Simulation summary

compound; symmetry; theory; cell volume per atom [Å^3/atom]; observed
Ta3Sb; Pm-3n; GGA-PBE; 18.6; volume 18.24 Å³/atom (diffraction)